How well do first-principles methods describe C3H8N2S2 (P21/c)?

Volume. Calculations give 9.94 Å³/atom with r²SCAN+rVV10. Measurements give 10.41 Å³/atom (293 K, diffraction).